Computed values

* WMoS4 (P-6m2, #187): LDA computed band gap 0.83 eV; vs expt.: WMoS4 (alloy, P63/mmc): band gap = 1.4 eV (photoluminescence at ambient conditions)